First-principles data

We ran PET-OMAD-S (machine-learned potential) on TaMoN (No. 129) and found that its volume is 12 Å³ per atom. Experimentally, TaMoN (P4/nmm) has a volume of 12.34 Å³/atom (diffraction).
When ScIrCoB2 (No. 119) is calculated with r²SCAN, the elastic constant C33 is 302.5 GPa, the elastic constant C44 is 125.5 GPa, the Poisson's ratio (Hill average) is 0.244, the longitudinal speed of sound in a polycrystal is 6.324 km/s, the transverse speed of sound in a polycrystal is 3.681 km/s and the elastic Debye temperature is 542.6 K.